{"formula": "NbSeF₉", "sg": "R3", "xc": "r²SCAN+rVV10", "cell volume per atom [A^3/atom]": 14.7, "measured": "volume 16.45 Å³/atom (diffraction)"}
{"formula": "Co₈Si₃₁B", "sg": "Pmm2", "case": "ISPIN = 1", "xc": "r2SCAN meta-GGA", "cell volume per atom [A^3/atom]": 13.7}
{"formula": "Cu₂MgSiTeSe₃", "sg": "Cm", "xc": "r2SCAN meta-GGA", "cell volume per atom [A^3/atom]": 23.2}
{"formula": "Ca₃In₂Cl₈", "sg": "R-3m", "xc": "r²SCAN+rVV10", "cell volume per atom [A^3/atom]": 31.6}